{"compound": "trigonal Cd2HgZnTe4", "space_group": "P3m1", "method": "PBE", "E_f [eV per atom]": -0.36}
{"compound": "Na2MnCl4", "space_group": "Pbam", "system": "-3% uniaxial strain along [001]", "method": "SevenNet-l3i5 (machine-learned potential)", "total energy per atom referenced to zero strain [meV per atom]": 2.510, "σ (uniaxial, tension positive) [GPa]": -1.185}
{"compound": "tetragonal YTaO4", "space_group": "P-4m2", "method": "r²SCAN+SOC", "atomic volume [Å3/atom]": 11.4, "measured": "YTaO4 (P2/c): volume 12.21 Å³/atom (diffraction)"}
{"compound": "orthorhombic WTiGe2", "space_group": "Pmm2", "system": "-0.75% uniaxial strain along [001]", "method": "r²SCAN+rVV10", "calculated E_gap [eV]": 0.00}
{"compound": "trigonal GeSc2Sb2Te7", "space_group": "P3m1", "method": "LDA", "reciprocal of the direction-averaged inverse hole effective mass [m0]": 0.280}
{"compound": "Cs2LiInI6", "space_group": "P4/mmm", "method": "PBEsol", "calculated E_gap [eV]": 0.00}
{"compound": "trigonal GaAlAs2", "space_group": "P3m1", "method": "PBE0@PBE", "calculated smallest direct gap [eV]": 2.116}
{"compound": "thortveitite-type In2Si2O7", "method": "PET-OMat-S (machine-learned potential)", "atomic volume [Å3/atom]": 12.4, "measured": "volume 11.89 Å³/atom (300 K, diffraction)"}
{"compound": "InB2N3", "space_group": "P63/mmc", "method": "rev-vdW-DF2", "mass density [g/cm3]": 4.026, "mean nearest-neighbour (NN) spacing [angstrom]": 1.850, "unit cell dimension a [angstrom]": 2.575, "lattice constant c [angstrom]": 25.63, "average distance from the In site to its 6 nearest neighbors [angstrom]": 2.575}
{"compound": "trigonal Ge15Si", "space_group": "P3m1", "system": "-2.4% biaxial strain in the (0001) plane", "method": "PBE", "unit cell dimension a [angstrom]": 3.961, "lattice constant c [angstrom]": 26.84, "mass density [g/cm3]": 5.088, "mean nearest-neighbour (NN) spacing [angstrom]": 2.446, "min. Si–1NN distance [angstrom]": 2.427, "longest Si–X distance (X = first-shell neighbor) [angstrom]": 2.445}
{"compound": "tetragonal MgSnO2", "space_group": "P42mc", "method": "HSEsol", "calculated E_gap [eV]": 1.70}
{"compound": "AlHfN2F", "space_group": "P-6m2", "method": "PBE", "CBM effective mass [m0]": 0.29}
{"compound": "MoSe2", "system": "sheet", "method": "HSE06", "electron affinity χ [eV]": 3.65}
{"compound": "anatase-type SnO2", "space_group": "I41/amd", "method": "PBEsol", "reciprocal of the direction-averaged inverse hole effective mass [m0]": 3.398}
{"compound": "Ag3PS4", "space_group": "Pmn21", "system": "+3.6% biaxial strain in the (001) plane", "method": "LDA", "calculated smallest direct gap [eV]": 0.975, "measured": "unstrained Ag3PS4 (Pmn21): band gap 2.43 eV (powder, diffuse reflectance)"}
{"compound": "monoclinic Pt4GeSi3", "space_group": "Pm", "method": "PBEsol", "D(E) averaged from about 0.2 eV below to about 0.2 eV above EF [states/eV per atom]": 0.234}
{"compound": "CdInAlO4", "space_group": "R3m", "system": "+0.8% biaxial strain in the (11-20) plane", "method": "MACE-MPA-0+D3(BJ) (machine-learned potential)", "atomic volume [Å3/atom]": 12.5}
{"compound": "tetragonal MgPbO2", "space_group": "P4mm", "method": "LAK", "CBM effective mass [m0]": 0.54}
{"compound": "orthorhombic Mg3HgSTe3", "space_group": "Pmm2", "system": "+1% uniaxial strain along [100], other dimensions held", "method": "vdW-DF2", "CBM effective mass [m0]": 0.16}
{"compound": "antiperovskite Mn3GaC", "space_group": "Pm-3m", "system": "spins ferromagnetic", "method": "PBEsol", "D(E) averaged from about 0.4 eV below to about 0.4 eV above EF [states/eV per atom]": 0.856, "spin polarisation of the electronic states near the Fermi level [%]": -26.79, "largest single-site spin moment (m_max) [Bohr magnetons]": 1.301, "measured": "Mn3GaC (cubic perovskite type, Pm-3m): ordered moment 1.8 μB (for Mn, 4.2 K, antiferromagnetic state, neutron diffraction)"}
{"compound": "trigonal MgZnO2", "space_group": "P3m1", "system": "-1.5% biaxial strain in the (11-20) plane", "method": "PBE", "atomic volume [Å3/atom]": 12.1}
{"compound": "cubic AuCu2Pt", "space_group": "F-43m", "method": "PBE", "mass density [g/cm3]": 14.63, "mean nearest-neighbour (NN) spacing [angstrom]": 2.675, "unit cell dimension a [angstrom]": 6.177, "average distance from the Pt site to its 8 nearest neighbors [angstrom]": 2.675}
{"compound": "monoclinic B3N2P", "space_group": "Cm", "system": "+2.4% uniaxial strain along [010]", "method": "PBEsol", "calculated smallest direct gap [eV]": 1.588}
{"compound": "monoclinic In3BN4", "space_group": "Pm", "method": "HSE06", "calculated E_gap [eV]": 1.16}